At the r2SCAN level, γ-CuTi-type TiAg shows a mean atomic volume of 17.1 Å³/atom. In experiments on TiAg (P4/mmm), the volume is 17.17 Å³/atom (diffraction).

At the r2SCAN level, CaPtGe (#62) shows an enthalpy of formation of -0.98 eV atom⁻¹.